* Hf4InC3 [P6_3/mmc]: r2SCAN meta-GGA cell volume per atom 15.0 Å3/atom
* PtNi3Cu2 [P-3m1]: EAM (force field) cell volume per atom 11.4 Å3/atom
* Fe10AlGa5 [Immm]: DFT (PBEsol) cell volume per atom 12.0 Å3/atom
* Pt5SnSb [P4/mmm], pressure: 12 GPa: r2SCAN meta-GGA cell volume per atom 16.7 Å3/atom
* HfV2SnS8 [P2/m], no spin: r2SCAN+D3(BJ) cell volume per atom 20.0 Å3/atom
* AgCd2AlS4 [C2]: SevenNet-0 (machine-learned potential) cell volume per atom 23.9 Å3/atom
* TaSnSe2 [P63/mmc]: HISS cell volume per atom 23.1 Å3/atom
* Mg6Pd8SbAs [P2/m], under biaxial strain of +0.5% in the (001) plane: r2SCAN meta-GGA cell volume per atom 16.1 Å3/atom
* Cr3Ni [Pm-3n], under biaxial strain of +1% in the (001) plane: DFT (PBEsol) cell volume per atom 11.1 Å3/atom
* Co2PtPdNi4 [Pmm2]: EAM (force field) cell volume per atom 11.8 Å3/atom
* rock-salt GaN, under biaxial strain of -1.5% in the (110) plane: N12 cell volume per atom 9.0 Å3/atom; vs observed: unstrained GaN (P63mc): volume 11.52 Å³/atom (diffraction)
* Sc2Ir3In2 [R3m]: HSE06 hybrid DFT cell volume per atom 18.4 Å3/atom
* Cu3Se2 [R32], pressure: 12 GPa: DFT (PBEsol) cell volume per atom 14.5 Å3/atom; vs observed: Cu3Se2 (P-421m) at ambient pressure: volume 17.54 Å³/atom (diffraction)
* TaIr3Al2 [P4/mmm]: DFT (PBEsol) cell volume per atom 14.1 Å3/atom
* Ba2Ag4InGe3 [P-4m2]: r2SCAN meta-GGA cell volume per atom 23.9 Å3/atom
* ReTe2 [P-6m2]: r2SCAN+rVV10 cell volume per atom 26.5 Å3/atom
* Cr4Fe2PtNi3 [P4mm]: DFT (PBEsol) (remark: doubtful) cell volume per atom 11.3 Å3/atom
* BaCuTeO6 [P312]: r2SCAN meta-GGA cell volume per atom 14.7 Å3/atom
* Sr2NiF6 [P-3m1]: DFT (PBEsol) cell volume per atom 12.4 Å3/atom
* CoIr3 [Pm-3m]: r2SCAN meta-GGA cell volume per atom 13.3 Å3/atom
* C12H12Br2Cl2CuN2 [P-1]: HSE06+D3(BJ) cell volume per atom 12.0 Å3/atom; vs observed: volume 12.40 Å³/atom (111 K, diffraction)
* K2SI3Br3 [Fmm2], under biaxial strain of +0.8% in the (001) plane: PET-OMat-S (machine-learned potential) cell volume per atom 37.0 Å3/atom
* CoPSiO [Pmc2_1]: DFT (PBEsol) cell volume per atom 14.3 Å3/atom
* CuInF4 [P-43m], pressure: 4 GPa: DFT-LDA cell volume per atom 15.2 Å3/atom